{"formula": "CoCuAl6", "sg": "P-6m2", "xc": "RPBE", "volume [Å³ per atom]": 15.2}
{"formula": "CdZn3S2Te2", "sg": "Cmm2", "xc": "PET-OMAD-S (machine-learned potential)", "volume [Å³ per atom]": 24.8}
{"formula": "SbTaS4", "sg": "Cm", "case": "at 4.5 GPa", "xc": "LDA", "volume [Å³ per atom]": 19.0}
{"formula": "Sc2PtZn", "sg": "Fm-3m", "xc": "GGA-PBE", "volume [Å³ per atom]": 18.3}
{"formula": "CdCO3", "sg": "Pnma", "experiment": "CdCO3 (R-3c): volume 11.39 Å³/atom (diffraction)", "xc": "GGA-PBEsol", "volume [Å³ per atom]": 10.8}
{"formula": "Hf4Si3Ge", "sg": "P2/m", "xc": "rev-vdW-DF2", "remark": "doubtful", "volume [Å³ per atom]": 18.0}
{"formula": "AgAlTe2", "sg": "Pm", "experiment": "AgAlTe2 (I-42d): volume 29.31 Å³/atom (diffraction)", "xc": "PET-OMat-S (machine-learned potential)", "volume [Å³ per atom]": 28.5}
{"formula": "RuW2NbO8", "sg": "Cmmm", "case": "at 9 GPa", "xc": "GGA-PBE", "volume [Å³ per atom]": 11.0}
{"formula": "CuBiSCl2", "sg": "Cmcm", "experiment": "volume 21.81 Å³/atom (diffraction)", "xc": "vdW-DF-cx", "volume [Å³ per atom]": 21.0}
{"formula": "ordered ZnS0.5Te0.5", "sg": "P6_3mc", "case": "P3m1 order with 50% unlike pairs", "xc": "GGA-PBE", "volume [Å³ per atom]": 24.6}
{"formula": "Mg2ZnHgSTe3", "sg": "Pmm2", "case": "-1% biaxial strain in the (001) plane", "xc": "GGA-PBEsol", "volume [Å³ per atom]": 29.1}
{"formula": "Pt2NCl", "sg": "P-4m2", "xc": "LAK", "volume [Å³ per atom]": 16.5}
{"formula": "Sr4Co2O7", "sg": "Cmce", "xc": "PBE+U", "volume [Å³ per atom]": 14.3}
{"formula": "In2AlAs2Sb", "sg": "Imm2", "case": "-2% uniaxial strain along [001]", "xc": "PET-OMAD-S (machine-learned potential)", "volume [Å³ per atom]": 28.2}
{"formula": "SnGeSiO6", "sg": "P2", "xc": "SevenNet-l3i5 (machine-learned potential)", "volume [Å³ per atom]": 17.6}
{"formula": "NbO", "sg": "Pm-3m", "case": "+2% biaxial strain in the (001) plane", "experiment": "unstrained NbO (Pm-3m): volume 12.44 Å³/atom (diffraction)", "xc": "r²SCAN", "volume [Å³ per atom]": 12.9}
{"formula": "ScTi6V", "sg": "P-6m2", "xc": "GGA-PBEsol", "volume [Å³ per atom]": 16.9}
{"formula": "PdRuSi2", "sg": "P2_1/m", "xc": "PET-OMat-S (machine-learned potential)", "volume [Å³ per atom]": 14.3}
{"formula": "Sn2SSeTe2", "sg": "Cm", "xc": "rVV10", "volume [Å³ per atom]": 31.4}
{"formula": "TiO2", "sg": "P3_121", "case": "+0.8% uniaxial strain along [1-100]", "experiment": "unstrained TiO2 (P42/mnm): volume 10.41 Å³/atom (diffraction)", "xc": "GGA-PBEsol", "volume [Å³ per atom]": 19.7}
{"formula": "Mg2CdZn2Se5", "sg": "Imm2", "xc": "MACE-MPA-0 (machine-learned potential)", "volume [Å³ per atom]": 26.3}
{"formula": "Ca2EuNi6Zn9", "sg": "P6/mmm", "xc": "PBE+U", "volume [Å³ per atom]": 16.1}
{"formula": "δ-TiH2", "sg": "Fm-3m", "case": "+2.4% uniaxial strain along [111]", "experiment": "unstrained TiH2 (Fm-3m): volume 7.42 Å³/atom (diffraction)", "xc": "SCAN", "volume [Å³ per atom]": 7.0}
{"formula": "Ta3GeSi5", "sg": "Cm", "xc": "GGA-PBE", "volume [Å³ per atom]": 15.0}
{"formula": "Sr2CaTi3O9", "sg": "P4/mmm", "case": "at 4.5 GPa", "xc": "MACE-MPA-0 (machine-learned potential)", "volume [Å³ per atom]": 11.8}
{"formula": "KSr2AsBr2", "sg": "P-6m2", "xc": "PET-MAD-S 1.6 (machine-learned potential)", "volume [Å³ per atom]": 34.0}
{"formula": "ordered Sc0.5Al0.5N", "sg": "P3m1", "xc": "GGA-PBEsol", "volume [Å³ per atom]": 12.3}
{"formula": "WMoSe3Te", "sg": "P3m1", "xc": "rev-vdW-DF2", "volume [Å³ per atom]": 21.7}
{"formula": "ordered Cd0.25Zn0.75Te", "sg": "Amm2", "xc": "PET-MAD-S 1.6 (machine-learned potential)", "volume [Å³ per atom]": 30.1}
{"formula": "Ni4SnO8", "sg": "R-3m", "xc": "PBE+U", "volume [Å³ per atom]": 11.3}
{"formula": "SnSiC2", "sg": "P63mc", "case": "-1.6% biaxial strain in the (0001) plane", "xc": "GGA-PBEsol", "volume [Å³ per atom]": 12.7}
{"formula": "In8TeS3Se4", "sg": "P3m1", "case": "-1% uniaxial strain along [1-100]", "xc": "SevenNet-0+D3(BJ) (machine-learned potential)", "volume [Å³ per atom]": 28.8}